Task: estimate the PET-OMat-S+D3(BJ) (machine-learned potential) result for LaScBr4Cl2 (Pm) (+1.5% uniaxial strain along [001]).
Answer: elastic strain energy 0.255 meV per atom and uniaxial stress (tension positive) 0.185 GPa

Q: What does RPBE give for a freestanding sheet of InTeI (uniaxial strain ε<sub>xx</sub> = +1.5%, x ∥ shortest lattice vector)?
A: The ionisation energy is 6.04 eV.

Q: What does DFT-PBEsol give for orthorhombic HfGe<sub>2</sub>SiO<sub>8</sub> (Cmmm, no. 65) (+3.6% [010] uniaxial strain)?
A: The electron effective mass is 0.31 m₀.

Task: estimate the MACE-MPA-0 (machine-learned potential) result for 4Hb-TaSe<sub>2</sub> (P6<sub>3</sub>/mmc, no. 194) (remark: doubtful: it includes the strain energy of another functional's geometry).
Answer: E<sub>form</sub> -0.80 eV atom⁻¹

Q: What does PET-OMat-S (machine-learned potential) give for 3R-AgNiO2 (R-3m) (-2.4% uniaxial strain along [11-20], other dimensions held)?
A: The elastic strain energy is 3.266 meV per atom and the uniaxial stress (tension positive) is -3.590 GPa.

Task: estimate the PET-OMat-S (machine-learned potential) result for orthorhombic intermetallic Co<sub>3</sub>Ag<sub>3</sub>In<sub>2</sub>Bi<sub>2</sub> (Pmm2, no. 25) (remark: without LO-TO splitting).
Answer: top zone-centre optical mode 251 cm^-1

Q: What does WC give for Cd6S5Se (P3m1)?
A: The hole effective mass (harmonic mean over directions) is 0.320 m₀.

Task: estimate the PBE+U result for orthorhombic barium gadolinium telluride (BaGd<sub>2</sub>Te<sub>4</sub>) (Pnma, no. 62).
Answer: E<sub>form</sub> -1.79 eV atom⁻¹

Task: estimate the DFT-PBE result for a freestanding sheet of copper oxide (CuO) (same cell size and shape as SnO).
Answer: minimum optical phonon frequency ω<sub>min</sub> at the Γ point (imaginary modes negative) 113.4 cm^-1

Task: estimate the DFT-HSE06 result for monoclinic manganese zinc sulfide (MnZnS<sub>2</sub>) (Cm, no. 8).
Answer: largest local spin magnetic moment μ<sub>spin</sub> 4.350 μB

Q: What does DFT-PBE give for rhombohedral BaGeSi (R3m, no. 160)?
A: The volume per atom is 28.8 Å3/atom.

Task: estimate the PET-OMAD-S (machine-learned potential) result for cubic intermetallic Mg<sub>2</sub>AgLi (Fm-3m, no. 225) (external pressure of 8 GPa) (remark: without LO-TO splitting).
Answer: top zone-centre optical mode 390 cm^-1

Q: What does DFT-PBEsol give for Cr3Ga (Pm-3n)?
A: The E<sub>form</sub> is -0.08 eV atom⁻¹.
Experimentally, Cr3Ga (Pm-3n) has a formation enthalpy of -47.2 kJ/mol (powder, 298 K, direct synthesis calorimetry).

Q: What does DFT-PBEsol give for a freestanding sheet of PdSeO<sub>3</sub> (biaxial in-plane strain ε = +3%)?
A: The EA is 4.20 eV.

Task: estimate the MACE-MPA-0 (machine-learned potential) result for cubic PbAsO<sub>3</sub> (Fm-3m, no. 225) (external pressure of 4 GPa).
Answer: volume per atom 12.9 Å3/atom

Task: estimate the PET-MAD-S 1.6 (machine-learned potential) result for tetragonal ordered BaZr<sub>0.5</sub>Ti<sub>0.5</sub>O<sub>3</sub> (P4mm, no. 99) (+2% [100] uniaxial strain).
Answer: elastic strain energy 4.254 meV per atom and uniaxial stress (tension positive) 4.858 GPa

Q: What does DFT-PBE give for monoclinic ordered Sc<sub>1.5</sub>Al<sub>0.5</sub>BN<sub>3</sub> (Cm, no. 8) (external pressure of 5 GPa)?
A: The unit cell dimension a is 13.41 Å, the b is 2.914 Å, the cell length c is 7.985 Å, the density is 3.134 g/cm3, the average nearest-neighbor distance ⟨d<sub>NN</sub>⟩ is 1.703 Å and the shortest Al–X distance (X in the first shell) is 1.795 Å.

Q: What does DFT-PBEsol give for monoclinic yttrium oxide (Y<sub>2</sub>O<sub>3</sub>) (P2<sub>1</sub>/m, no. 11)?
A: The calculated min. direct gap is 2.754 eV.
In experiments on Y2O3 (Ia-3), the band gap is 5.6 eV (approximate).

Q: What does DFT-PBE give for cubic ordered Sr<sub>0.5</sub>Ba<sub>0.5</sub>RuO<sub>3</sub> (Fm-3m, no. 225) (external pressure of 2 GPa)?
A: The volume per atom is 12.7 Å3/atom.

Task: estimate the DFT-PBEsol result for Zr5Sn3Se (P63/mcm) (-0.8% biaxial strain in the (0001) plane).
Answer: unit cell dimension a 8.474 Å, cell length c 6.014 Å, density 7.915 g/cm3, average nearest-neighbor distance ⟨d<sub>NN</sub>⟩ 2.826 Å, shortest Zr–X distance (X in the first shell) 2.682 Å and longest Zr bond length in the first coordination shell 3.213 Å

Q: What does DFT-PBE give for monoclinic manganese bismuth selenide (MnBi<sub>2</sub>Se<sub>4</sub>) (C2/m, no. 12) (ε<sub>biax</sub> = -0.5% in the (001) plane)?
A: The largest local spin magnetic moment μ<sub>spin</sub> is 4.680 μB.
Experimentally, unstrained MnBi2Se4 (C2/m) has an ordered moment of 3.45 μB (single crystal, for Mn, 4.2 K, single-crystal neutron diffraction).

Task: estimate the DFT-PBEsol result for rhombohedral ordered Cd<sub>0.5</sub>Hg<sub>0.5</sub>Te (R3m, no. 160) (+3% [0001] uniaxial strain).
Answer: mean transverse strain ε<sub>trans</sub> -0.831 %

Task: estimate the DFT-PBEsol result for trigonal ordered Ta<sub>1.5</sub>Nb<sub>1.5</sub>VN<sub>4</sub> (P3m1, no. 156) (ε<sub>biax</sub> = -0.8% in the (0001) plane).
Answer: unit cell dimension a 2.866 Å, cell length c 22.50 Å, density 10.74 g/cm3, average nearest-neighbor distance ⟨d<sub>NN</sub>⟩ 2.158 Å, shortest N–X distance (X in the first shell) 2.095 Å and longest N bond length in the first coordination shell 2.201 Å

Task: estimate the DFT-r2SCAN result for rhombohedral hafnium carbide (Hf<sub>8</sub>C<sub>5</sub>) (R-3m, no. 166) (ε<sub>biax</sub> = +1% in the (0001) plane).
Answer: volume per atom 15.4 Å3/atom